Calculated properties

| formula | symmetry | theory | remark | result | experimental value |
|---|---|---|---|---|---|
| sodium neptunium bromide Na3NpBr6 | P21/c | r²SCAN+U | - | formation energy per atom -1.84 eV atom⁻¹ | - |
| Rb3Ac2PuO6 | C2/m | r²SCAN | - | magnitude of the spin contribution to the plutonium magnetic moment in the presence of SOC 4.25 μB | - |
| C8H10N4O2 | P-1 | r²SCAN+rVV10 | - | energy above hull (E_hull) 390 meV per atom; E_coh 4.61 eV atom⁻¹; calculated density 1.53 g/cc | - |
| Cs2HgO2 | I4/mmm | r²SCAN+rVV10 | - | mean Bader atomic volume of cesium 35.2 Å3; mean Bader atomic volume of mercury 32.2 Å3; mean Bader atomic volume of oxygen 17.2 Å3 | - |
| dysprosium molybdenum boride DyMoB4 | Pbam | r²SCAN | 4f levels left out | rate of change of the band gap with pressure -4.8 meV/GPa; theoretical V(dE_g/dV) 1.07 eV; theoretical change in the smallest direct energy gap per unit volumetric strain 0.65 eV; B 224 GPa | - |
| Ba2Cu2LaNbO8 | I4/mcm | r²SCAN+U | - | occupation n_3d per Cu atom 9.2; mean energy of the filled copper 3d states measured from the valence band edge -3.54 eV; occupation n_4d per Nb atom 2.6; mean energy of the filled niobium 4d states measured from the valence band edge -4.12 eV; occupation n_2p per O atom 5.1; mean energy of the filled oxygen 2p states measured from the valence band edge -2.35 eV | - |
| Ge2S3 | Pnma | r²SCAN + SOC | - | valence-band spin-splitting energy 0.00 meV; valence-band spin-splitting constant 0.00 eV Å; conduction band spin-splitting energy 0.00 meV; spin-splitting coefficient α for conduction electrons 0.00 eV Å | - |
| Ga4GeS7 | Pc | r²SCAN | - | second-order elastic constant C11 97.1 GPa; second-order elastic constant C12 19.3 GPa; second-order elastic constant C13 13.3 GPa; second-order elastic constant C22 65.4 GPa; second-order elastic constant C23 17.8 GPa; second-order elastic constant C33 83.7 GPa | - |
| intermetallic CaMg4Au2 | P42/mnm | r²SCAN | - | real part of the dielectric constant at a wavelength of 633 nm -20; imaginary part of the dielectric constant at a wavelength of 633 nm 15 | - |
| titanium gallium antimonide Ti2GaSb3 | P-4m2 | r²SCAN | - | ε2^inter(0.5 eV) 30; ε2^inter(0.75 eV) 28; ε2^inter(1 eV) 18; ε2^inter(1.25 eV) 15; ε2^inter(1.5 eV) 14; ε2^inter(2 eV) 24 | - |
| C18H4N2O4 | P21/c | r²SCAN+rVV10 | - | Vzz at the N nucleus -8.16 ×10²¹ V/m²; electric field gradient asymmetry η at the nitrogen nucleus 0.07; absolute value of the nuclear quadrupole coupling constant of nitrogen 4.03 MHz; position of the highest-frequency peak in the nitrogen NQR spectrum 3.10 MHz | - |
| intermetallic Y3CuZn | Cmcm | r²SCAN | - | cell volume per atom 24.1 A^3/atom | - |
| intermetallic Ca2Cu7Zn3 | P2/m | r²SCAN | - | bare Drude plasma energy 6.58 eV; minimum unscreened ħω_p over polarizations 5.32 eV; position of the lowest plasmon resonance 11.85 eV; Q_LSP (−ε′/ε″) at 633 nm 2.3; solar absorptance αs (opaque) 20 %; visible light transmittance of a 10 nm film 47 % | - |
| Ca7In3O2 | Cmmm | r²SCAN | - | theoretical band-gap energy 0.00 eV | - |
| intermetallic Eu2CuAuBi2 | P3m1 | r²SCAN+rVV10 | - | saturation magnetization 1.03 T; spin polarization of the density of states at the Fermi level 90 % | - |
| iron nickel iridium silicide Fe4NiIrSi2 | P-4m2 | r²SCAN | - | N(EF) with SOC 0.36 per eV per atom; SOC-corrected cohesive energy 5.16 eV atom⁻¹ | - |
| Cu4Ge3SiSr2 | P-4m2 | r²SCAN | - | ωp 5.49 eV; root-mean-square Fermi velocity 7.60 ×10⁵ m/s; ρ0λ product 12.7 ×10⁻¹⁶ Ω m²; lowest plasma frequency ωp 4.40 eV; ħω_p (max) 5.97 eV; ρλ along the most favorable axis 10.7 ×10⁻¹⁶ Ω m² | - |
| Ta3MoCo2 | Fmm2 | r²SCAN | - | ε2^inter(3 eV) 23; ε2^inter(5 eV) 14 | - |
| lanthanum nickel palladium germanide LaNiPdGe2 | P4/nmm | r²SCAN | - | absolute value of the nuclear quadrupole coupling constant of nickel 5.19 MHz; position of the highest-frequency peak in the nickel NQR spectrum 2.60 MHz; Vzz at the Pd nucleus 1.33 ×10²¹ V/m²; electric field gradient asymmetry η at the palladium nucleus 0.00; absolute value of the nuclear quadrupole coupling constant of palladium 21.2 MHz; position of the highest-frequency peak in the palladium NQR spectrum 6.35 MHz | - |
| C4H8Cl3MoO2 | P-1 | r²SCAN+rVV10 | - | cell volume per atom 11.7 A^3/atom | volume = 12.09 Å³/atom (100 K, diffraction) |
| lanthanum niobium platinum germanide La2NbPt3Ge4 | P-4m2 | r²SCAN | - | mean Bader effective charge QB of La 1.62 e; mean Bader effective charge QB of Nb 0.98 e; mean Bader effective charge QB of Pt -1.30 e; mean Bader effective charge QB of Ge -0.08 e | - |
| Ag3P6Si3Sn2 | I-43m | r²SCAN + SOC | - | valence-band spin-splitting energy 2 meV; conduction band spin-splitting energy 1 meV | - |
| intermetallic Sc4RuPt3 | I4/mmm | r²SCAN | - | NN Sc–Pt separation 2.77 Å; NN Sc–Ru separation 2.81 Å | - |
| lanthanum palladium scandium sulfide LaPdScS3 | P21/m | r²SCAN | - | formation energy per atom -1.92 eV atom⁻¹ | - |